First-principles data

At the HSE06+D3(BJ) level, a free-standing 2D crystal of TiSe2 [P63/mmc] (thickness of 2 layers) (remark: doubtful) shows a workfunction of 5.45 eV.

At the r2SCAN level, ordered CdSiAs1.5P0.5 [C2] shows an average ε_∞ of 10.90 and a static refractive index n(0) averaged over directions of 3.301.

According to r2SCAN, the (11-20) facet of HfZr2S6 [P-3m1] (4.7 Å thin film) has a surface energy of -0.06 J/m2.

According to HSE06, a neutral Ti vacancy (V_Ti) (site 1 of 2) in Ti6NbMoC4 [R3m] (24-site supercell) has a density of electronic states g(E) within roughly 0.4 eV on either side of the Fermi level of 0.441 states/eV per atom.

At the HSE06 level, Zn4Ge4Te3Se [P3m1] (remark: doubtful: it includes the strain energy of another functional's geometry) shows an enthalpy of mixing ΔH_mix from the P3m1 end members ZnGeTe and ZnGeSe of 6.479 meV atom⁻¹.

According to HSE12s, Mo2PtC [P-3m1] has a density of electronic states g(E) within roughly 0.2 eV on either side of the Fermi level of 0.568 states/eV per atom and a Fermi-surface average of v_F of 5.152 10⁵ m/s.

According to DD-r2SCANH, a neutral N vacancy (V_N) (next to 3 Al and 1 In) in ordered In0.5Al0.5N [P3m1] (36-site supercell) (remark: doubtful) has a total magnetization of the cell of 0.000 μ_B and a largest on-site spin moment of 0.000 μ_B.

At the r2SCAN level, Ca6NiRhCu2 [Pm] shows an atomic volume of 25.0 Å³ per atom.

At the r2SCAN level, Al substituting for Co in Cs2CoF6 [Fm-3m] (1 in 4) shows a density of electronic states g(E) within roughly 0.4 eV on either side of the Fermi level of 0.534 states/eV per atom, a spin polarization near E_F of -47.91 %, a total magnetization of the cell of 3.991 μ_B and a largest on-site spin moment of 1.053 μ_B.

At the SG4 level, a neutral P vacancy (V_P) (site 3 of 3) in Ga8NP7 [R3] (vs. pure elements, 32 atoms/cell) (remark: doubtful: it includes the strain energy of another functional's geometry) shows a defect formation enthalpy ΔH_f of 1.62 eV.

According to HSE06, a neutral In vacancy (V_In) (site 6 of 8) in ordered InP0.625As0.375 [P3m1] (vs. pure elements, 48 atoms/cell) (remark: doubtful: it includes the strain energy of another functional's geometry) has a defect formation enthalpy ΔH_f of 4.94 eV.

According to r2SCAN, a neutral C-on-N antisite defect (C_N) in CsNiC2N2Br [I4/mmm] (vs. pure elements, 28 atoms/cell) has a defect formation enthalpy ΔH_f of 3.47 eV.

According to LDA, ZrSiTe [P4/nmm] has an atomic volume of 20.4 Å³ per atom. Experimentally, it has a volume of 21.58 Å³/atom (diffraction).

According to BLYP, the (110) facet of PbClBr [Pnma] (3.9 Å thin film) has an electron affinity of 3.58 eV.

According to HSE06, MoRh2Ni [Amm2] has a density of electronic states g(E) within roughly 0.4 eV on either side of the Fermi level of 0.541 states/eV per atom.

According to r2SCAN+D3(BJ)-ATM, ordered PtS0.75Se1.25 [Cm] has a calculated VBM–CBM gap of 0.32 eV.

At the BEEF-vdW level, the (11-20) facet of Ba2AgSi [R3m] (9.1 Å thin film) shows a density of electronic states g(E) within roughly 0.2 eV on either side of the Fermi level of 0.710 states/eV per atom.

According to r2SCAN, a neutral native Y interstitial (Y_i) in YPtSi [Pnma] (24-site supercell) has a largest host-atom relaxation distance of 0.688 Å.

According to r2SCAN+rVV10, MgSnPb3Se5 [Cm] (remark: doubtful: it includes the strain energy of another functional's geometry) has a formation enthalpy of -0.77 eV atom⁻¹.

According to PBEsol, a substitutional Sc atom (Sc_Ni) in fcc Ni (on 1 of 27 sublattice sites) has a density of electronic states g(E) within roughly 0.4 eV on either side of the Fermi level of 1.484 states/eV per atom, a spin polarization near E_F of -56.63 % and a largest on-site spin moment of 0.611 μ_B.

At the PBEsol+DMFT level, the (110) facet of CrRh2Te4 [C2/m] (3.8 Å thin film) shows a max. long-lived d moment (PM state) of 3.906 μ_B and a largest instantaneous d-shell moment m_inst of 4.044 μ_B.

At the PBEsol level, a neutral Al vacancy in Y2Sc3AlN6 [C2] (48-atom cell) (remark: doubtful: the moment doesn't fit the electron count, so bands are partly filled on this k-mesh) shows a total magnetization of the cell of 0.826 μ_B and a largest on-site spin moment of 0.165 μ_B.

At the PBEsol level, Br replacing Se (Br_Se) (next to 3 Ta) in a sheet of VTaCSe2 (5.56% Br substitution) shows a density of electronic states g(E) within roughly 0.4 eV on either side of the Fermi level of 0.295 states/eV per atom.

According to HSE06, V3C2 [P4/mbm] has a K_0 of 325 GPa.

At the vdW-DF2 level, CdI2-type SiS2 [P-3m1] shows a calculated widest band gap in the vicinity of the Fermi level of 1.390 eV and a calculated electronic gap between occupied and empty levels of 1.390 eV.

According to PBEsol, BaSrAgBi [F-43m] has a K_0 of 33 GPa.

At the r2SCAN+SOC level, LiAg4Zn4 [I4/mmm] shows a formation enthalpy of -0.08 eV atom⁻¹.

At the PBEsol level, the (010) facet of Ta5Pt [Cmmm] (6.7 Å thin film) shows a workfunction of 4.75 eV.

According to r2SCAN+D3(BJ), Bi2In2Te5S [Pm] has an enthalpy of mixing ΔH_mix from the R3m end members BiInS3 and BiInTe3 of 14.83 meV atom⁻¹.

At the r2SCAN level, a neutral native N interstitial (N_i) in Zr8C3N4 [C2/m] (vs. pure elements, 30 atoms/cell) shows a defect formation enthalpy ΔH_f of -3.75 eV.

At the HISS level, Zr3TiB2 [Cm] shows a density of electronic states g(E) within roughly 0.4 eV on either side of the Fermi level of 0.503 states/eV per atom and an enthalpy of mixing ΔH_mix from the C2/m end members Zr2B and Ti2B of 50.31 meV atom⁻¹.

According to r2SCAN, Zr replacing La (Zr_La) in Ba2LaFeO6 [Fm-3m] (on 1 of 4 sublattice sites) has a largest on-site spin moment of 2.948 μ_B.